Computed values

Task: estimate the rev-vdW-DF2 result for HgF (No. 225).
Answer: atomic volume 17.9 Å^3/atom
Experimentally, HgF (I4/mmm) has a volume of 18.25 Å³/atom (diffraction).